Crystal; Space group; System; Theory; Remark; Result; experimental value
Sr2ZrSnO6; P2_1/c; -; HSE06; -; calculated smallest direct gap 5.977 eV; -
Sc4FePd2Zn; R-3m; -; PET-OMat-S (machine-learned potential); -; lowest optical phonon at the zone centre (negative if imaginary) 78.09 cm⁻¹; -
CoNi5S8; F-43m; -; r2SCAN; -; formation energy -0.48 eV per atom; -
Hf2SnS4Se2; P3m1; external pressure of 0.5 GPa; HSE06+D3; -; mean electron effective mass 0.47 electron masses; -
NbMoWPt2Si6; P1; -; PBEsol; doubtful: the average over energy may be far from the value at the Fermi level itself, and can even change the other way; density of states within about 0.4 eV of the Fermi level 0.467 states/eV per atom; -
Sr4Mg4SnSb3; Pm; -; r2SCAN; -; density of states within about 0.4 eV of the Fermi level 0.415 states/eV per atom; -
Rb4BeAsP; R3m; -; HSE06; -; "density 2.880 g/cm³; mean distance to the nearest neighbour 2.860 Å; lattice constant a 5.892 Å; lattice constant c 26.28 Å; mean distance from the Rb site to its first shell of neighbours 3.949 Å"; -
SnBrCl; Cmmm; -; r2SCAN; -; lowest optical phonon at the zone centre (negative if imaginary) -49.92 cm⁻¹; -
Hf4Mn; Ibam; (001)-plane biaxial strain: -1%; PBEsol; -; volume 19.3 Å³ per atom; -
AgInTe2; P2_1; -; r2SCAN; -; "onset of strong absorption (10 per μm) 1.705 eV; reflectance at 589 nm 31.63 %; refractive index at 589 nm 3.275; extinction coefficient at 589 nm 0.941; refractive index at 193 nm 1.398; extinction coefficient at 193 nm 2.003"; AgInTe2 (chalcopyrite, I-42d): refractive index = 3.4
Ge3Bi2Te6; R3m; +0.75% uniaxial strain along [11-20]; r2SCAN+rVV10; -; mean transverse strain -0.251 %; -
La3Ni2Sn7; Cmmm; under uniaxial strain of -2.4% in the [010] direction; r2SCAN; -; "longest distance from La to its first shell of neighbours 3.645 Å; mean transverse strain 0.624 %"; -
MgScAu4Zn2; R3m; R3m ordering, 75% unlike pairs; PBEsol; -; volume 16.7 Å³ per atom; -
Rh2Al3; P-3m1; -; HSE06; -; formation energy -1.01 eV per atom; -
Fe8Si; I4/mmm; spins ferromagnetic; PBEsol; -; "transverse speed of sound in a polycrystal 4.159 km/s; elastic Debye temperature 630.9 K"; -
ε1-Cu3Ge; Pmmn; -1% biaxial strain in the (001) plane; r2SCAN; -; "lattice constant a 4.137 Å; lattice constant b 5.184 Å; lattice constant c 4.584 Å; density 8.893 g/cm³; mean distance to the nearest neighbour 2.554 Å; shortest distance from Cu to its first shell of neighbours 2.546 Å"; Cu3Ge (Pmmn): a = 4.2 Å (on the paper's own axes)